Calculated properties

According to DFT (PBEsol), TiTa3Nb2C3 (Cm, #8) has an enthalpy of formation of -0.63 eV atom⁻¹. According to PET-OMAD-S (machine-learned potential), Cu3Se2Te (P3m1, #156) (-1% (0001) biaxial strain) has an average volume per atom of 20.1 A^3/atom. At the DFT (PBE) level, RuAl2 (I4/mmm, #139) shows an average volume per atom of 14.1 A^3/atom. According to PET-OMat-S (machine-learned potential), GaIn3N4 (P-43m, #215) has an empirically estimated Vickers hardness of 9.916 GPa, a longitudinal wave velocity of the polycrystalline aggregate of 5.744 km/s, an aggregate shear-wave velocity VS of 3.168 km/s and a Debye temperature derived from elastic moduli of 427.0 K. According to PBE+D3(BJ), CaSn2ZnO4 (I4mm, #107) (-2% (001) biaxial strain) (remark: doubtful) has a strain energy of 5.977 meV/atom. At the SevenNet-0 (machine-learned potential) level, SrRuO3 (I4/mcm, #140) (-1.2% axial strain in the [100] direction) shows a strain energy of 0.690 meV/atom and a uniaxial stress σ (positive in tension) of -1.475 GPa. At the EAM (force field) level, Fe2Co3PtNi2 (Pmmm, #47) shows an average volume per atom of 11.4 A^3/atom. At the r2SCAN meta-GGA level, MnP-type IrSi (Pnma, #62) (10 GPa) shows an a of 5.508 Å, a unit-cell parameter b of 3.153 Å, a lattice constant c of 6.266 Å, a density of 13.45 g/cc, a mean nearest-neighbour (NN) spacing of 2.390 Å and a shortest Si–neighbor distance in the first coordination shell of 2.390 Å. In experiments on IrSi (Pnma) at ambient pressure, the density is 13.1 g/cm³. In experiments on IrSi (Pnma), a = 5.558, b = 3.211, c = 6.273 Å (diffraction, on the paper's own axes). According to WC, Ta2C (Pbcn, #60) has a density of states N(E) averaged over approximately EF ± 0.4 eV of 0.361 states/eV per atom. According to PET-OMat-S (machine-learned potential), PtCuAl (Imm2) (remark: without LO-TO splitting) has a highest Γ-point phonon frequency of 273 cm^-1. According to PET-OMat-S (machine-learned potential), MnPdCoCu5 (Pmm2) has an enthalpy of formation of 0.03 eV atom⁻¹. According to DFT (PBE), Dy3Fe4Ni9B2 (P6/mmm, #191) has an a of 4.993 Å and a lattice constant c of 10.89 Å. At the DFT (PBE) level, a nanosheet of Cu2WS2Se2 (-1.6% in-plane biaxial strain) shows a calculated bandgap of 1.42 eV. According to DFT (PBE), NiPd (P63/mmc, #194) has a calculated bandgap of 0.00 eV. At the PBE+D3 level, tetragonal AgGaS2 (+3% (001) biaxial strain, out-of-plane dimension fixed) shows a strain energy of 16.11 meV/atom and a mean in-plane stress (negative in compression) of 3.910 GPa. According to MEAM (force field), MnFeCo2Ni4 (Pmm2, #25) (+0.75% (001) biaxial strain) has an average volume per atom of 11.3 A^3/atom. According to DFT (PBEsol), MgSn2O5 (Cmcm, #63) (+2% axial strain in the [010] direction) has an a of 3.913 Å, a unit-cell parameter b of 10.56 Å, a lattice constant c of 10.19 Å, a density of 5.393 g/cc, a mean nearest-neighbour (NN) spacing of 2.029 Å and a shortest O–neighbor distance in the first coordination shell of 1.993 Å. At the non-SCC DFTB (tight binding) level, low cristobalite (SiO2) (+1.5% (001) biaxial strain, out-of-plane dimension fixed) shows a strain energy of 1.397 meV/atom and a mean in-plane stress (negative in compression) of 1.087 GPa. According to DFT (PBEsol), TiV2NbO8 (Cmmm, #65) (-0.5% (001) biaxial strain) has a maximum distance from V to its first-shell neighbors of 1.975 Å and a perpendicular strain ε⊥ along the (001) normal of 0.366 %. According to DFT (PBE), Ca3Er2Ni17Ge8 (Amm2) has an enthalpy of formation of -0.46 eV atom⁻¹. According to PET-OMAD-S (machine-learned potential), BaSnF6 (R-3, #148) (+0.75% (0001) biaxial strain) has an average volume per atom of 14.8 A^3/atom. According to DFT (PBE), Ho3Fe2Si3 (Cmcm) has an average volume per atom of 18.0 A^3/atom. According to DFT (PBEsol), RhAl3 (P4/mmm, #123) has a density of states N(E) averaged over approximately EF ± 0.2 eV of 0.401 states/eV per atom and an average Fermi velocity of 7.247 10⁵ m/s. At the HSE06@PBE level, Cs3KAg2Sb2 (Pm) (-1.5% biaxial strain in the (001) plane) shows a calculated bandgap of 1.64 eV. At the DFT (PBE) level, TiMo6Al (Pm-3) (-3% uniaxial strain along [111]) shows a calculated bandgap of 0.00 eV. According to MACE-MPA-0 (machine-learned potential), KYHf2O6 (P4/mmm, #123) has an enthalpy of formation of -3.33 eV atom⁻¹. According to DFT (PBE), BaGa2B2 (I4/mmm, #139) has an enthalpy of formation of 0.28 eV atom⁻¹. At the MACE-MPA-0+D3(BJ) (machine-learned potential) level, KLaHf2O6 (P4/mmm, #123) shows a lowest optical phonon frequency at Γ (imaginary shown as negative) of -56.86 cm^-1. According to DFT (PBEsol), VPtSi (F-43m, #216) (constrained to the VNiSi lattice) has a density of states N(E) averaged over approximately EF ± 0.2 eV of 0.769 states/eV per atom, an average Fermi velocity of 2.409 10⁵ m/s, a spin polarization around the Fermi energy of 35.41 %, a modulus of rigidity (Hill average) of 53.51 GPa, an E_Hill of 153.3 GPa and an elastic constant C11 of 428.2 GPa. According to HSE06@PBE, brucite-type H2CdO2 (+1% (0001) biaxial strain) has a calculated minimum direct energy gap of 3.700 eV. According to SevenNet-0 (machine-learned potential), In3Tl2AlSb6 (C222, #21) has a bulk modulus of 37 GPa. At the PBE+D3(BJ) level, dzharkenite (FeSe2) shows a Debye temperature derived from elastic moduli of 500.3 K. In the lab, FeSe2 (Pnnm) shows a Debye temperature of 366 K (calorimetric, near 0 K, from T^3 law).